{"compound": "antiperovskite Fe₃NiN", "method": "RPBE", "net magnetic moment [μB per atom]": 1.5, "observed": "saturation moment per atom 1.43 μB (powder)"}
{"compound": "lonsdaleite (carbon)", "system": "at 8 GPa", "method": "LDA (VWN)", "hole mass (harmonic mean over directions) [m_e]": 0.461, "observed": "C (diamond, Fd-3m): hole mass 1.1 m_e (single crystal, effective mass from Hall data, natural p-type, Hall measurements)"}